Calculated properties

CuPtY2 (Amm2); r2SCAN; calculated band gap E_g: 0.0 eV
TiO2 (Pmmn); r2SCAN (remark: doubtful: two programs disagree under PBEsol); unit-cell edge length c: 6.119 Å; average distance from the Ti site to its 7 nearest neighbors: 2.139 Å
SrO (P63/mmc), initialized in the wurtzite phase; WC; ΔE relative to the B1 phase: 91.32 meV atom⁻¹
In2La3 (Immm); LAK; N(E) within ~0.2 eV of E_F: 0.727 states/eV per atom
YSbV2O8 (P2); B3PW91; calculated minimum direct energy gap: 4.058 eV
Y3Au2CuAl3 (P-62m); PBEsol; E_f: -0.7 eV atom⁻¹
BiSbTe3 (Pmn21); HSE06+D3(BJ); calculated band gap E_g: 0.8 eV
SnCu2Au3 (R32); HSE06; E_f: 0.0 eV atom⁻¹
K2InBiI4Br2 (P1); r2SCAN; harmonic mean of the directional hole effective masses: 0.240 m_0; max. Γ phonon freq. (computed cell): 132.9 cm^-1; enthalpy of mixing ΔH_mix from the R3 end members K2InBiBr6 and K2InBiI6: 4.047 meV atom⁻¹
In4As2NP (Cm), [001] axis strained by +3%, remaining dimensions unchanged; PBEsol; lowest optical phonon frequency at Γ (imaginary shown as negative): 35.79 cm^-1
CuCo3NbTa (R3m); HSE06; N(E) within ~0.2 eV of E_F: 0.429 states/eV per atom
Sn2PbSi5 (P-42m); PBEsol; E_f: 0.2 eV atom⁻¹
WV2 (P-3m1); HISS; N(E) within ~0.4 eV of E_F: 0.688 states/eV per atom
Sn2CaBaO6 (Imm2); HSEsol+SOC; calculated band gap E_g: 3.2 eV
YRh (P63/mmc); r2SCAN; volume per atom: 22 Å³ per atom; vs experiment: YRh (Pm-3m): volume = 19.77 Å³/atom (diffraction)
PtRb2F4Cl2 (I4/mmm); HSE06; calculated minimum direct energy gap: 3.481 eV
GaInLi2Se4 (I-42m); LDA; harmonic mean of the directional hole effective masses: 0.386 m_0
Mn3BiI3 (Pm); PET-OMat-S (machine-learned potential) (remark: not the ground state; without LO-TO splitting); highest Γ-point phonon frequency: 188 cm^-1
Mg2SeTe (P3m1), +2.25% shear deformation between [0001] and [1-100]; r2SCAN; calculated minimum direct energy gap: 2.395 eV
Pb2Cs2I2Cl3Br (Amm2), +5.4% shear deformation between [100] and [001]; SG4 (remark: without LO-TO splitting); highest Γ-point phonon frequency: 215 cm^-1
Al6PdCuSr2 (Amm2); r2SCAN; average distance from Cu to its 5 nearest neighbors: 2.511 Å
ZrMoSi (Fmmm); r2SCAN+SOC; volume per atom: 16 Å³ per atom
rock-salt TiN (Fm-3m); PET-OMAD-S (machine-learned potential); bulk modulus B_0: 283 GPa; vs experiment: bulk modulus = 292 GPa
BiIn5S2Se2Te5 (Cm); r2SCAN+D3(BJ) (remark: doubtful); average electron effective mass: 0.39 m_0
SnZnPb2Se4 (P2/m); HSE06; calculated band gap E_g: 0.0 eV
ZnAuPd (Cm), under biaxial strain of -2.25% in the (001) plane; PET-OMat-S (machine-learned potential); volume per atom: 16 Å³ per atom
Pt3Ba (R-3m); r2SCAN; cell length a: 4.575 Å; unit-cell edge length c: 16.30 Å; ρ_calc: 12.18 g/cm^3; average nearest-neighbor distance ⟨d_NN⟩: 2.733 Å
Cs3Fr2HBr4 (Cm); PBEsol; max. Γ phonon freq. (computed cell): 415.8 cm^-1
AgYTe2 (P-3m1); r2SCAN+D3(BJ)-ATM; harmonic mean of the directional hole effective masses: 0.251 m_0
SnCaTe2 (P4/mmm); vdW-DF3-opt2; harmonic mean of the directional hole effective masses: 0.049 m_0
Al2Ru3W (P4/mmm), under biaxial strain of -2% in the (100) plane; HISS; N(E) within ~0.2 eV of E_F: 0.259 states/eV per atom; mean in-plane stress (negative in compression): -9.297 GPa
Zn3Hg2STe4 (R3m), at the lattice parameters of Cd2Zn3STe4; r2SCAN; average nearest-neighbor distance ⟨d_NN⟩: 2.598 Å; average distance from the Hg site to its 4 nearest neighbors: 2.786 Å